## NpRh$_{2}$Si$_{2}$ (neptunium rhodium silicide) (space group I4/mmm)
hybrid DFT (HSE06) results
total magnetic moment per atom: 0.9 μB/atom

## MgSn$_{2}$PbTe$_{4}$ (magnesium tin lead telluride) (space group P2/m)
BEEF-vdW results
Θ$_{D}$ (elastic): 197.2 K

## NaLiMgZrSe$_{4}$ (space group P2/m), uniaxial strain ∥ [100]: -1.5%, transverse dimensions constant
AK13 results
theoretical smallest direct gap: 1.118 eV

## Zn$_{4}$HgS$_{2}$Te$_{3}$ (space group Cm)
LAK results
CBM effective mass: 0.14 mₑ

## IrCu$_{5}$ intermetallic (space group R32)
hybrid DFT (HSE06) results
DOS near E$_{F}$ (about ±0.2 eV): 0.299 states/eV per atom

## InGa$_{2}$Al$_{3}$P$_{6}$ (indium gallium aluminum phosphide) (space group R3)
DFT (PBEsol) results
mean atomic volume: 21 Å³/atom

## ZrTa2CrC4 (space group R3m)
MACE-MPA-0 (machine-learned potential) results
remark: without LO-TO splitting
highest Γ-point phonon frequency: 677 cm-1

## simple hexagonal Si (space group P6/mmm), input structure in space group P6/mmm
GFN1-xTB (tight binding) results
mean atomic volume: 17 Å³/atom
measured: Si (Fd-3m): volume = 20.02 Å³/atom (diffraction)